Calculated properties

Compound	Symmetry	System	Functional	Remark	Result	experiment
antifluorite GeMg2	-	-1% uniaxial strain along [001]	SevenNet-0 (machine-learned potential)	-	elastic strain energy 0.388 meV atom⁻¹; axial stress under uniaxial loading (tensile positive) -0.564 GPa	-
tetragonal La3NZn	P4/mmm, No. 123	-	DFT (PBEsol)	-	volume 23.4 Å3/atom	-
tetragonal Ga2MgMnRu4	P4/mmm, No. 123	P4/mmm order with 67% unlike pairs	PET-OMat-S (machine-learned potential)	-	volume 13.9 Å3/atom	-
monoclinic CHfSiTi	Pm, No. 6	+3% biaxial strain in the (100) plane	PET-OMAD-S (machine-learned potential)	-	elastic strain energy 23.72 meV atom⁻¹; mean in-plane stress σ∥ (positive = tensile) 8.454 GPa	-
NiHf	Pm-3m	on the lattice of NiTi	MACE-MPA-0 (machine-learned potential)	-	K0 263 GPa	-
monoclinic Co4Cu5Ni	Cm, No. 8	-	EAM (force field)	-	Hill shear modulus 61.40 GPa; Young's modulus (Voigt–Reuss–Hill average) 160.1 GPa; Poisson's ratio (Hill) 0.303; polycrystalline longitudinal sound velocity 4.961 km s⁻¹; isotropic aggregate VS 2.635 km s⁻¹; Debye temperature ΘD from the average sound velocity 388.4 K	-
cubic BaMoO3	-	-	SevenNet-l3i5 (machine-learned potential)	-	Hill shear modulus 30.60 GPa; Young's modulus (Voigt–Reuss–Hill average) 85.85 GPa; C11 170.2 GPa; C12 135.3 GPa; C44 44.52 GPa; Poisson's ratio (Hill) 0.403	shear modulus 94 GPa (cubic perovskite)
Ga3AlP2SbAs	P1	-	DFT (r2SCAN)	-	electron effective mass 0.14 m_e	-
β-Mn2V2O7	C2/m	-	PBEsol+U	-	highest spin moment of any atom 4.045 μ_B	Mn2V2O7 (alpha, triclinic, P-1): ordered moment 5.19 μB (single crystal, for Mn, 4 K, single-crystal neutron diffraction refinement)
trigonal GaIn5P3Sb3	P3m1, No. 156	+2.4% uniaxial strain along [0001]	SG4	-	theoretical band gap 0.00 eV	-
211 MAX phase AlCNb2	-	-	r2SCAN-L	-	E_f -0.59 eV per atom	-
tetragonal CrMo2NPt	P4/mmm, No. 123	-	DFT (LDA)	-	magnetization M 0.00 μB per atom	-
rhombohedral ordered PbS0.6Se0.2Te0.2	R3m, No. 160	-	DFT (PBEsol)	-	E_f -0.50 eV per atom	-
Ti2RhNi8	C2/m	-	MACE-MPA-0 (machine-learned potential)	-	lowest optical phonon frequency at Γ (imaginary shown as negative) 123.3 1/cm	-
hexagonal AlIrSc	P-62m, No. 189	-	DFT (PBEsol)	-	density 8.688 g/cm^3; mean distance to the closest neighbouring atom 2.637 Å; a-axis lattice constant 6.808 Å; c-axis length 3.774 Å; average of the 15 shortest interatomic distances from the Sc site 3.101 Å	-
trigonal ordered Mg0.375Zn0.625S0.75Te0.25	P3m1, No. 156	-	hybrid DFT (HSE06)	-	electron effective mass 0.23 m_e	-
In7PAs4Sb2	R3m	-	SevenNet-l3i5 (machine-learned potential)	-	volume 31.1 Å3/atom	-
AuCu3-type Al3U	-	+1.5% uniaxial strain along [001]	SevenNet-0 (machine-learned potential)	not the ground state	volume 19.4 Å3/atom	unstrained Al3U (Pm-3m): volume 19.23 Å³/atom (diffraction)
monoclinic C3N6Y2	C2/m, No. 12	-	DFT (r2SCAN)	-	theoretical band gap 2.78 eV	-
monoclinic PtSe4Ta	P2/m, No. 10	-	HSE06+D3(BJ)	doubtful: it includes the strain energy of another functional's geometry	E_rel (reference: P-3m1 ordering, 0% unlike pairs) 107.1 meV atom⁻¹	-
hexagonal Au4PtSr	P-6m2, No. 187	-	SevenNet-l3i5 (machine-learned potential)	without LO-TO splitting	top zone-centre optical mode 153 1/cm	-
monoclinic O5Ta2	C2/m, No. 12	at 12 GPa	hybrid DFT (HSE06)	-	density 8.239 g/cm^3; mean distance to the closest neighbouring atom 1.894 Å; minimum first-shell coordination distance d_min of Ta 1.875 Å; maximum first-shell bond length around tantalum 2.022 Å; relative volume change -29.49 %	O5Ta2 (phase not stated) at ambient pressure: density 8.2 g/cm³ (printed as specific gravity)
Zn2Si2As3Sb	C2	-	DFT (LDA)	-	electron effective mass 0.09 m_e	-
Bi12HfO20	I23	+3.6% biaxial strain in the (001) plane	DFT (r2SCAN)	-	electron effective mass 0.58 m_e	-
tetragonal ordered Si0.3Ge0.7	I-4m2, No. 119	+1.6% uniaxial strain along [100]	hybrid DFT (HSE06)	-	theoretical direct band gap 0.770 eV; elastic strain energy 2.322 meV atom⁻¹; axial stress under uniaxial loading (tensile positive) 2.137 GPa	-
orthorhombic LiNOSi	Pmmn, No. 59	-	DFT (PBEsol)	without LO-TO splitting	top zone-centre optical mode 833 1/cm	-
orthorhombic tridymite (O2Si)	C222_1, No. 20	+1.8% shear strain between [001] and [100]	PBEsol+D3	-	elastic strain energy 0.348 meV atom⁻¹; shear stress component 0.458 GPa	-
trigonal AcCoO6Ru	P312, No. 149	-2% biaxial strain in the (10-10) plane	DFT (r2SCAN)	-	DOS within ~0.2 eV of EF 0.371 states/eV per atom; near-EF spin polarization 99.99 %; highest spin moment of any atom 1.642 μ_B; elastic strain energy 7.090 meV atom⁻¹; mean in-plane stress σ∥ (positive = tensile) -4.163 GPa	-
orthorhombic AsO16P2SbSc4	Immm, No. 71	+1.2% uniaxial strain along [010]	hybrid DFT (HSE06)	-	strong-absorption onset (α = 10 μm⁻¹) 6.141 eV; power reflection coefficient at 589 nm 10.76 %; n(589 nm) 1.976; extinction coefficient at 589 nm 0.000; n(193 nm) 2.580; extinction coefficient at 193 nm 0.279	-
rhombohedral CsCuF6	R-3, No. 148	-	RS-DDH	-	theoretical direct band gap 4.874 eV	-
tetragonal AgAl4NiRu2	P4mm, No. 99	-	PET-OMat-S (machine-learned potential)	-	C44 82.23 GPa; Poisson's ratio (Hill) 0.299; polycrystalline longitudinal sound velocity 5.663 km s⁻¹; isotropic aggregate VS 3.031 km s⁻¹; Debye temperature ΘD from the average sound velocity 418.5 K	-
rhombohedral CdI6K2Sn	R3, No. 146	-	hybrid DFT (HSE06)	-	theoretical band gap 1.87 eV	-